First-principles data

compound & symmetry & system & lab value & functional & remark & result \\
\hline
LiEu$_{2}$Al & P4/mmm, no. 123 & - & - & r2SCAN+rVV10 & - & enthalpy of formation -0.14 eV atom⁻¹ \\
Mg$_{2}$Ga$_{2}$SeS$_{4}$ & P$\bar{3}$m1, no. 164 & - & - & HSE06 hybrid DFT & - & calculated direct gap E$_{g}$^dir 1.34 eV; bandgap calculated with spin–orbit coupling (SOC) 1.20 eV \\
TaVGeC & P6$_{3}$mc, no. 186 & - & - & r2SCAN meta-GGA & - & volume per atom 13.0 Å^3/atom \\
Lu$_{3}$AlO$_{6}$ & Cmc2$_{1}$, no. 36 & - & - & r2SCAN meta-GGA & - & net magnetization 0.00 μB per atom \\
Bi$_{15}$Sc$_{16}$WO$_{48}$ & R3, no. 146 & - & - & r2SCAN meta-GGA & - & crystallographic density D$_{x}$ 7.35 g/cm^3; energy above the convex hull of competing phases 90 meV/atom; cohesive energy (E$_{coh}$) 5.56 eV atom⁻¹ \\
NiAuIn(10$\bar{1}$2) surface & P6$_{3}$/mmc, no. 194 & - & - & r2SCAN meta-GGA & on (10−12), O next to In and Ni, H to Ni & dissociative chemisorption energy of H$_{2}$O with fragments on neighbouring sites at the r²SCAN level -0.27 eV \\
Sr$_{2}$Nb$_{5}$O$_{9}$ & P4/mmm, no. 123 & - & - & r2SCAN meta-GGA & - & net magnetization 0.00 μB per atom \\
Nb$_{5}$Sb$_{4}$ & I4/m, no. 87 & - & density = 8.17 g/cm³ & r2SCAN+rVV10 & - & crystallographic density D$_{x}$ 8.29 g/cm^3; energy above the convex hull of competing phases -15 meV/atom; cohesive energy (E$_{coh}$) 5.39 eV atom⁻¹; D(E$_{F}$) 0.45 per eV per atom \\
Ir24O47 & Amm2 & no spin & - & r2SCAN meta-GGA & - & enthalpy of formation -0.91 eV atom⁻¹ \\
Zr$_{3}$P & P4$_{2}$/n, no. 86 & - & - & r2SCAN meta-GGA & - & calculated band-gap energy 0.00 eV \\
LiMgF$_{3}$ & R3c, no. 161 & - & - & a hybrid's calculation of manganese's light (HSE06 ΔSCF on r2SCAN+U's structure, scaled to measurement) & - & Mn²⁺ emission energy 2.113 eV \\
Rb$_{2}$CaP$_{2}$O$_{6}$ & R$\bar{3}$m, no. 166 & - & - & HSE06 hybrid DFT & - & calculated direct gap E$_{g}$^dir 7.15 eV; bandgap calculated with spin–orbit coupling (SOC) 6.35 eV; crystallographic density D$_{x}$ 3.54 g/cm^3; energy above the convex hull of competing phases -3 meV/atom \\
Ta$_{5}$Se$_{2}$ & I4/mmm, no. 139 & - & - & r2SCAN+rVV10 & - & energy barrier for interlayer sliding 8.02 meV/Å²; barrier height for layer gliding (at the higher-barrier gap where there are two) 8.02 meV/Å² \\
Zr$_{6}$N$_{5}$ & C2/m, no. 12 & O interstitial defect & - & r2SCAN meta-GGA & - & binding energy of an extra oxygen atom to the host lattice 5.02 eV; volume occupied by a single inserted O atom -0.2 Å3; change in total magnetic moment of the cell on adding one O atom 0.00 Bohr magnetons \\
KSnO(AsO4) & Pna21 & neutral O vacancy, O-rich & - & HSE06 hybrid DFT & - & ΔE$_{f}$ 2.58 eV \\
Bi$_{3}$SbTe$_{6}$ & P2$_{1}$/m, no. 11 & - & - & r2SCAN+rVV10 & - & enthalpy of formation -0.19 eV atom⁻¹ \\
Ag$_{24}$Mg$_{7}$CdF$_{48}$ & P$\bar{1}$, no. 2 & - & - & r2SCAN meta-GGA & the magnetic order is undecided & maximum local magnetic moment 0.55 Bohr magnetons; μ_0M_s 0.09 T; energy change from FM to the most stable non-FM ordering 0.0 meV per magnetic atom \\
Zr$_{6}$O & R$\bar{3}$, no. 148 & nonmagnetic calculation & - & r2SCAN meta-GGA & - & volume per atom 20.4 Å^3/atom \\
cubic GeTe & - & - & volume = 27.16 Å³/atom (diffraction) & r2SCAN+rVV10 & - & volume per atom 26.5 Å^3/atom \\
VFe$_{14}$Ge & Pm$\bar{3}$m, no. 221 & - & - & r2SCAN meta-GGA & - & crystallographic density D$_{x}$ 7.91 g/cm^3; energy above the convex hull of competing phases 19 meV/atom; cohesive energy (E$_{coh}$) 4.67 eV atom⁻¹; D(E$_{F}$) 0.52 per eV per atom \\
Zn2Te3O8 & C2/c & - & - & HSE06 hybrid DFT & - & calculated direct gap E$_{g}$^dir 4.75 eV \\
TmRuZn & Imma & (211) surface & - & r2SCAN meta-GGA & - & vacuum work function 3.66 eV \\
rhombohedral In$_{2}$O$_{3}$(11$\bar{2}$0) surface & - & - & - & r2SCAN meta-GGA & - & specific surface energy 1.52 J m⁻² \\
K$_{2}$Hf$_{2}$O$_{5}$ & Pnna, no. 52 & - & - & r2SCAN meta-GGA & - & enthalpy of formation -3.12 eV atom⁻¹ \\